Simulation summary

AlIn3P4 [R-3m], neutral H interstitial (H_{i}), 32-atom cell, from the pure elements; HSE06 (remark: doubtful: it includes the strain energy of another functional's geometry); E_form: -0.15 eV
Ti4CuGaN2 [P-6m2]; PBEsol; electronic density of states near the Fermi level (within about 0.4 eV): 0.568 states/eV per atom
ScOF [Fddd], Mg substitutional on Sc (MgSc), 1 in 8; vdW-DF-C09 (remark: doubtful: it includes the strain energy of another functional's geometry); energy of substitution: 5.09 eV
PtNiFe6N2 [Fm-3m]; PBEsol+SOC; net magnetization: 1.60 μB per atom
InAu4Sr2Si3 [P-4m2], neutral Au monovacancy (VAu) (site 1 of 3), 30-atom cell, from the pure elements; PBEsol; E_form: 1.39 eV
InN [F-43m], Au substitutional on In (AuIn), 1 in 27; OFR2; total spin magnetic moment of the cell: 2 μ_B; highest spin magnetic moment among all atomic sites: 0.474 μ_B
Cd5S2Se3(1 0 0) slab [I-4m2], 6.3 Å film; HSE06; γ_surf: 0.37 J m⁻²
spinel In2MgSe4, Sb substitutional on Se (SbSe), 3.12% Sb; HSE06 (remark: doubtful: this method may have relaxed the cell to another structure than the given one); computed maximum bandgap in the neighbourhood of the Fermi energy: 0.593 eV; computed electronic gap between occupied and empty levels: 0.593 eV
Al2Se3 [Cmc2_1]; HSE06+D3(BJ); average volume per atom: 21.7 Å^3/atom; vs experimental value: Al2Se3 (Cc): volume = 24.63 Å³/atom (diffraction)
BiGa2In6 [C2/m]; PBEsol; average volume per atom: 24.7 Å^3/atom
AlFeMn [P4/nmm]; r²SCAN; net magnetization: 1.93 μB per atom
Zn5Ir2La5(1 0 0) slab [C2/m], 11.5 Å film; BLYP (remark: doubtful: it includes the strain energy of another functional's geometry); γ_surf: 0.87 J m⁻²
Ag4SiO4(0 0 1) slab [P4_2/n], 4.6 Å film; HSE06; γ_surf: 0.59 J m⁻²
B19 RhMo(1 0 0) slab, 13.1 Å film; PBEsol; WF: 4.80 eV
Cd3MgS4 [P-4m2]; HSE06; average volume per atom: 24.8 Å^3/atom
Pb7SnRu [P-6]; r2SCAN+SOC; heat of formation: 0.10 eV per atom